LiO2 (lithium oxide) (#66), (110) face
functional: r2SCAN meta-GGA
ionization potential: 5.09 eV

BeNi3O4 (beryllium nickel oxide) (#160), (11-20) face
functional: r2SCAN meta-GGA
ionization potential: 4.80 eV

B2S3 (#199), (100) face
functional: r2SCAN meta-GGA
ionization potential: 5.53 eV

rock-salt MnO (#225), (100) face
functional: r2SCAN+U
ionization potential: 4.28 eV

ScBeCH (#186), (10-10) face
functional: r2SCAN meta-GGA
ionization potential: 3.78 eV

Cu2AgAsS4 (#82), (100) face
functional: r2SCAN+rVV10
ionization potential: 5.24 eV

hexagonal FeInO3 (P63/mmc), (10-10) surface
functional: r2SCAN+U
ionization potential: 5.79 eV

MgCa2Li4Si2N6 (#12), (20-1) face
functional: r2SCAN meta-GGA
ionization potential: 3.59 eV

MnAl3N4 (manganese aluminum nitride) (#8), (010) face
functional: r2SCAN meta-GGA
ionization potential: 4.49 eV

cubic CsGeI3 (#221), (211) face
functional: r2SCAN meta-GGA
ionization potential: 5.29 eV

GaSe (gallium selenide) (#61), (010) face
functional: r2SCAN+rVV10
ionization potential: 5.72 eV
expt.: GaSe (P-6m2): ionisation energy 5.4 eV (ultraviolet photoemission in ultrahigh vacuum)

Ca5Fe6O14 (calcium iron oxide) (#36), (110) face
functional: r2SCAN meta-GGA
ionization potential: 4.95 eV

ScZrF7 (scandium zirconium fluoride) (#63), (010) face
functional: r2SCAN+rVV10
ionization potential: 9.90 eV

PbHg2F6 (Cmce), (131) surface
functional: r2SCAN meta-GGA
ionization potential: 7.26 eV

MnTe2O5 (P42/nbc), (110) surface
functional: r2SCAN+U
ionization potential: 5.86 eV

Cr2C3N6 (#167), (01-12) face
functional: r2SCAN meta-GGA
ionization potential: 5.89 eV